Calculated properties

* Zr3CrN4 in R-3m: MACE-MPA-0 (machine-learned potential) Hill shear modulus 115.4 GPa, E_Hill 295.9 GPa, C11 393.1 GPa, C12 155.8 GPa, C13 152.5 GPa, C33 335.7 GPa
* SnTi2SrO6 in P4/mmm: DFT-PBEsol Hill shear modulus 104.3 GPa, E_Hill 264.1 GPa, C11 334.0 GPa, C12 115.5 GPa, C13 116.2 GPa
* ordered Sn0.5Ge0.5 in Fmmm, +1.5% shear strain between [010] and [100]: PET-OMAD-S (machine-learned potential) (remark: without LO-TO splitting) maximum zone-center phonon frequency (no LO-TO splitting) 203 cm-1
* Mg4CuS5 in I4/mmm: SevenNet-0 (machine-learned potential) C44 34.56 GPa, Poisson's ratio ν_H in the Hill approximation 0.292, polycrystalline longitudinal sound velocity 6.060 km/s, transverse acoustic velocity v_T in polycrystalline form 3.283 km/s, θ_D from the mean sound velocity 422.3 K
* FeNiBP in Pm, at 4 GPa: DFT-PBE DOS near E_F (about ±0.2 eV) 0.549 states/eV per atom
* double perovskite AlLiNa2H6, +2% uniaxial strain along [110], other dimensions held: DFT-PBE calculated minimum direct band gap 2.890 eV
* rhombohedral GeSe: DFT-PBEsol Hill shear modulus 35.11 GPa, E_Hill 85.42 GPa, C11 119.9 GPa, C12 25.31 GPa, C13 31.25 GPa
* TaWS2Se2 in P3m1, +3% biaxial strain in the (0001) plane, other dimensions held: PBE+D3(BJ) DOS near E_F (about ±0.2 eV) 0.434 states/eV per atom, strain energy per atom 25.23 meV atom⁻¹, average in-plane stress (tensile positive) 6.708 GPa
* NbZrPb2O6 in P4mm, +1.2% biaxial strain in the (001) plane: DFT (r2SCAN) a 5.871 Å, cell parameter along the c axis 4.175 Å, volumetric mass density 8.014 g/cm^3, mean nearest-neighbor separation 2.097 Å, minimum distance from Pb to its nearest neighbors 2.550 Å, largest Pb–ligand distance in the first coordination shell 2.550 Å
* Sc2In in P63/mmc, +1% biaxial strain in the (11-20) plane: SCAN DOS near E_F (about ±0.2 eV) 1.270 states/eV per atom
* PtCoSi2 in Pmm2: DFT-PBE volumetric mass density 9.838 g/cm^3, mean nearest-neighbor separation 2.355 Å, a 3.215 Å, b-axis lattice constant 3.241 Å, cell parameter along the c axis 5.024 Å, ⟨d⟩ from the Pt site to its 6 NNs 2.492 Å
* ordered Sn0.25Ge0.25Si0.5O2 in P3, +2.4% biaxial strain in the (0001) plane, other dimensions held: PBE+D3 harmonic mean of the directional hole effective masses 2.389 m0, strain energy per atom 4.451 meV atom⁻¹, average in-plane stress (tensile positive) 1.581 GPa
* CdIn2Se4 in I-42m, at 3 GPa: DFT-PBE average volume per atom 27.5 Å^3/atom
* Sn2ScKO6 in Amm2: DFT-PBEsol conduction-band effective mass 0.23 m0
* L10 PtFe in P4/mmm, +1.6% biaxial strain in the (001) plane: MEAM (force field) strain energy per atom 3.846 meV atom⁻¹, average in-plane stress (tensile positive) 2.810 GPa
* IrCoRuSi6 in P3m1: PET-OMat-S (machine-learned potential) lowest q = 0 optical phonon frequency ν_opt (minus sign if imaginary) 74.63 cm-1
* PdPtSi in F-43m, -3% uniaxial strain along [001]: DFT (LDA) calculated band gap 0.00 eV
* ω-Nb in P6/mmm: DFT-PBEsol average volume per atom 17.8 Å^3/atom; vs experiment: Nb (Im-3m): volume 18.56 Å³/atom (diffraction)
* SnHfSe4 in R-3m: DFT-PBE formation enthalpy -0.62 eV per atom
* ScLaO3 in P3m1: DFT-PBE volumetric mass density 5.431 g/cm^3, mean nearest-neighbor separation 2.197 Å, a 3.711 Å, cell parameter along the c axis 5.945 Å, ⟨d⟩ from the Sc site to its 4 NNs 2.112 Å; vs experiment: ScLaO3 (perovskite, Pnma): density 5.786 g/cm³ (from unit-cell volume)
* ordered Sn0.5Si0.5O2 in Pmmm, at 20 GPa: DFT-PBE harmonic mean of the directional hole effective masses 1.569 m0
* Zn2AsF in R3m, at 10 GPa: SevenNet-l3i5 (machine-learned potential) average volume per atom 14.4 Å^3/atom
* ordered Ge0.5Si2Sn0.5C2 in Imm2: PET-OMat-S (machine-learned potential) formation enthalpy 0.22 eV per atom
* cubic SrF2 in Fm-3m: r2SCAN+D3(BJ) average volume per atom 15.9 Å^3/atom; vs experiment: volume 16.26 Å³/atom (diffraction)
* HfMoTe4, sheet, on the lattice of TiMoTe4: DFT (r2SCAN) (remark: doubtful) DOS near E_F (about ±0.2 eV) 0.427 states/eV per atom
* InPt4Gd in F-43m, +0.75% biaxial strain in the (001) plane: CHGNet 0.3.0 (machine-learned potential) strain energy per atom 0.571 meV atom⁻¹, average in-plane stress (tensile positive) 0.655 GPa
* Co8Ge5Si3 in R3, at 9 GPa: DFT-PBE (V − V_0)/V_0 -4.368 %
* hexagonal WSi2: DFT-PBEsol average volume per atom 13.3 Å^3/atom; vs experiment: WSi2 (I4/mmm): volume 13.48 Å³/atom (diffraction)
* SnZr2HfSe8 in I-4: HSE06@PBE calculated band gap 1.23 eV
* Ho2CoGa6Si4 in R-3m: DFT-PBE average volume per atom 19.0 Å^3/atom
* wurtzite SiC, started as wurtzite: GFN1-xTB (tight binding) structural energy difference relative to the R3m form -546.7 meV atom⁻¹
* Al6PAs3Sb2 in Cm, at 8 GPa: DFT-PBE largest Sb–ligand distance in the first coordination shell 2.590 Å, (V − V_0)/V_0 -9.837 %